crystal & space group & expt. & functional & mean atomic volume [Å³/atom] \\
\hline
B2 nickel monoaluminide & - & volume 11.96 Å³/atom (diffraction) & PBEsol & 12 \\
NbSSe & P$\bar{3}$m1 & - & PBE+D3(BJ) & 20 \\
MnBiSbTe$_4$ & R3m & - & PET-OMat-S+D3(BJ) (machine-learned potential) & 30 \\
Cd$_2$PCl & P3m1 & - & PBEsol & 27 \\
GaAlO$_3$ & R3c & - & MACE-MPA-0 (machine-learned potential) & 9 \\
carbon & Ia$\bar{3}$ & C (Fd-3m): volume 5.67 Å³/atom (303 K, diffraction) & CHGNet 0.3.0 (machine-learned potential) & 6 \\
Zn5S4Se & R3m & - & PET-OMat-S (machine-learned potential) & 21 \\
MoW$_2$O$_9$ & Cmmm & - & LDA+U & 15 \\
Pd$_6$Si$_2$Ge & P$\bar{6}$ & - & PET-OMat-S (machine-learned potential) & 15 \\
LaYTa2O8 & P2 & - & MACE-MPA-0 (machine-learned potential) & 13 \\
3C-gallium phosphide & - & volume 20.24 Å³/atom (diffraction) & PET-OMat-S (machine-learned potential) & 21 \\
CSi7 & P3m1 & - & Tersoff (force field) & 17 \\
Fe$_2$CoNi & Pmmm & - & PET-OMat-S (machine-learned potential) & 11 \\
Hf$_2$ZrTi$_5$N$_4$ & Amm2 & - & PET-OMat-S (machine-learned potential) & 14 \\
BiSbTe$_3$ & C2/m & - & SevenNet-0+D3(BJ) (machine-learned potential) & 32 \\
ScGaAl$_2$SiO$_8$ & Cm & - & SevenNet-0 (machine-learned potential) & 11 \\
InAl$_4$N$_5$ & C2/m & - & PBEsol & 9 \\
Nb$_3$N$_5$ & Cmcm & - & SevenNet-0 (machine-learned potential) & 13 \\
Mg$_3$STe$_2$ & P3m1 & - & SevenNet-l3i5 (machine-learned potential) & 30 \\
Sr$_4$HfZrSn$_2$O$_{12}$ & I4/m & - & PBEsol & 13 \\
diplatinum silicide & I4/mmm & volume 15.49 Å³/atom (diffraction) & PBEsol & 15 \\
zinc-blende cadmium selenide & F$\bar{4}$3m & CdSe (P63mc): volume 28.05 Å³/atom (diffraction) & Stillinger-Weber (force field) & 28 \\
LaScGe$_2$Si$_2$ & P2 & - & PET-OMAD-S (machine-learned potential) & 20 \\
MgH4ZnO4 & P2/m & - & LDA & 7 \\
W2S3Se & Cm & - & optB88-vdW & 19 \\
CsBSe3 & P21/c & volume 28.56 Å³/atom (diffraction) & PET-OMat-S+D3(BJ) (machine-learned potential) & 28 \\
chalcopyrite BeSiAs$_2$ & - & - & PBE & 19 \\
LiPd2Sn & Fm-3m & volume 15.36 Å³/atom (diffraction) & PET-OMat-S (machine-learned potential) & 16 \\
Tl$_3$AsSeS$_2$ & Cm & - & PET-OMat-S (machine-learned potential) & 30 \\
Ba$_4$I$_5$Cl$_3$ & Pm & - & r²SCAN & 39 \\
PbSnI$_4$ & P2/m & - & PBE+D3(BJ) & 41 \\
Ni2TlSe2 & I4/mmm & volume 20.04 Å³/atom (diffraction) & PBEsol & 19 \\